DFT results

When millerite (NiS) (R3m) is calculated with DFT-PBEsol, the density of states within about 0.4 eV of the Fermi level is 0.516 states/eV per atom. When Mg<sub>3</sub>In<sub>3</sub>Ge<sub>2</sub> (Pm) is calculated with RPBE, the density of states within about 0.4 eV of the Fermi level is 0.396 states/eV per atom. We ran DFT (r2SCAN) on ZrMoN2 (P-6m2) and found that its density of states within about 0.4 eV of the Fermi level is 0.456 states/eV per atom. We ran DFT-PBE on ordered YAuSn<sub>0.5</sub>Ge<sub>0.5</sub> (P3m1) (2/2 superlattice) (remark: doubtful) and found that its density of states within about 0.4 eV of the Fermi level is 0.192 states/eV per atom. We ran DFT (LDA) on HfTiPdZn (P4mm) (1/1 superlattice) and found that its density of states within about 0.4 eV of the Fermi level is 0.934 states/eV per atom. When Ti4Al2BiSb (Pmmm) (1 + 1 superlattice) is calculated with DFT-PBEsol, the density of states within about 0.4 eV of the Fermi level is 0.853 states/eV per atom. When CoPtSi<sub>2</sub> (P4mm) is calculated with DFT (LDA) (remark: doubtful), the density of states within about 0.4 eV of the Fermi level is 0.479 states/eV per atom. We ran DFT-PBE on ZrC (P6<sub>3</sub>mc) and found that its density of states within about 0.4 eV of the Fermi level is 0.098 states/eV per atom. We ran DFT (r2SCAN) on Mg<sub>3</sub>Sn<sub>3</sub>S<sub>4</sub>Se<sub>2</sub> (P2/m) (1/1 superlattice) and found that its density of states within about 0.4 eV of the Fermi level is 0.049 states/eV per atom. When ordered Hf<sub>0.25</sub>Zr<sub>0.25</sub>Ti<sub>0.5</sub>Ge (Pmm2) (2/2 superlattice) is calculated with rev-vdW-DF2, the density of states within about 0.4 eV of the Fermi level is 0.529 states/eV per atom. When Ni (Fm-3m) is calculated with RPBE, the density of states within about 0.4 eV of the Fermi level is 1.546 states/eV per atom, the spin polarisation near the Fermi level is -70.22 % and the largest spin moment on one atom is 0.707 μB. Experimentally, Ni (Fm-3m) has an ordered moment of 0.6 μB (for Ni, reduced to saturation at 0 K). We ran DFT-PBE on ordered Ba<sub>0.5</sub>Ca<sub>0.5</sub>Al<sub>2</sub>PbSi (P3m1) (1/1 superlattice) and found that its density of states within about 0.4 eV of the Fermi level is 0.286 states/eV per atom. When ZrTi<sub>2</sub>VGe<sub>4</sub> (Pmmm) is calculated with DFT-PBEsol, the density of states within about 0.4 eV of the Fermi level is 0.643 states/eV per atom. When ordered TiMo<sub>0.5</sub>W<sub>0.5</sub>Se<sub>4</sub> (P-6m2) (1/1 superlattice) is calculated with rev-vdW-DF2, the density of states within about 0.4 eV of the Fermi level is 0.336 states/eV per atom. We ran optB88-vdW on TaNbTiCN2 (Pm) (1 + 1 superlattice) and found that its density of states within about 0.4 eV of the Fermi level is 0.432 states/eV per atom. When ordered Ta<sub>0.5</sub>Nb<sub>0.5</sub>C (P321) is calculated with LDA+SOC, the density of states within about 0.4 eV of the Fermi level is 0.560 states/eV per atom. We ran DFT (LDA) on TaTiNb2Re4 (P21/m) (2 + 2 superlattice) and found that its density of states within about 0.4 eV of the Fermi level is 0.586 states/eV per atom. When NiFe2Co (P-6m2) is calculated with revPBE, the density of states within about 0.4 eV of the Fermi level is 1.148 states/eV per atom, the spin polarisation near the Fermi level is -61.31 % and the largest spin moment on one atom is 2.593 μB. When ordered Zr<sub>0.5</sub>Ti<sub>0.5</sub>ClF (P-6m2) (1/1 superlattice) is calculated with SCAN, the density of states within about 0.4 eV of the Fermi level is 0.530 states/eV per atom, the spin polarisation near the Fermi level is 50.15 % and the largest spin moment on one atom is 1.617 μB. When ordered Hf<sub>0.5</sub>Zr<sub>0.5</sub>Se<sub>0.5</sub>S<sub>0.5</sub>Te (Pm) (1/1 superlattice) is calculated with DFT (r2SCAN), the density of states within about 0.4 eV of the Fermi level is 0.175 states/eV per atom. We ran r2SCAN+D3(BJ) on hcp Ag and found that its density of states within about 0.4 eV of the Fermi level is 0.261 states/eV per atom. When Li<sub>2</sub>Al<sub>3</sub>Ag<sub>3</sub> (Pmmm) (1/1 superlattice) is calculated with DFT-PBEsol, the density of states within about 0.4 eV of the Fermi level is 0.234 states/eV per atom. We ran DFT-PBEsol on CoPtNi<sub>4</sub>Cu<sub>2</sub> (P3m1) (2/2 superlattice) and found that its density of states within about 0.4 eV of the Fermi level is 1.221 states/eV per atom, its spin polarisation near the Fermi level is -61.03 % and its largest spin moment on one atom is 1.711 μB. We ran RPBE on FeNiSeTe (P-6m2) (4/4 superlattice) and found that its density of states within about 0.4 eV of the Fermi level is 0.929 states/eV per atom, its spin polarisation near the Fermi level is -30.50 % and its largest spin moment on one atom is 2.446 μB. We ran DFT-PBEsol on Ba<sub>2</sub>Ag<sub>2</sub>BiAs (P-6m2) (1/1 superlattice) and found that its density of states within about 0.4 eV of the Fermi level is 0.108 states/eV per atom, its shear modulus (Hill average) is 26.68 GPa, its Young's modulus (Hill average) is 66.82 GPa, its highest zone-centre vibration of the computed cell is 156.8 cm⁻¹, its Poisson's ratio (Hill average) is 0.252 and its longitudinal speed of sound in a polycrystal is 3.325 km/s. When ordered CoPdSi<sub>1.5</sub>Ge<sub>0.5</sub> (Pm) is calculated with DFT-PBE, the density of states within about 0.4 eV of the Fermi level is 0.383 states/eV per atom. We ran r2SCAN+D3(BJ) on LaAg2 (P6/mmm) and found that its density of states within about 0.4 eV of the Fermi level is 0.747 states/eV per atom. We ran DFT (r2SCAN) on TaV (Cmmm) (1/1 superlattice) and found that its density of states within about 0.4 eV of the Fermi level is 1.476 states/eV per atom. We ran DFT-PBEsol on ZrClF (P63/mmc) and found that its density of states within about 0.4 eV of the Fermi level is 0.825 states/eV per atom. We ran LDA (VWN) on fcc Sc and found that its density of states within about 0.4 eV of the Fermi level is 1.923 states/eV per atom. When ordered NiSe<sub>0.5</sub>Te<sub>0.5</sub> (P-6m2) is calculated with DFT (r2SCAN), the density of states within about 0.4 eV of the Fermi level is 0.664 states/eV per atom. We ran PBE+U on HfMoV<sub>2</sub>O<sub>8</sub> (C222) (1/1 superlattice) and found that its density of states within about 0.4 eV of the Fermi level is 0.147 states/eV per atom, its spin polarisation near the Fermi level is 69.67 % and its largest spin moment on one atom is 1.759 μB.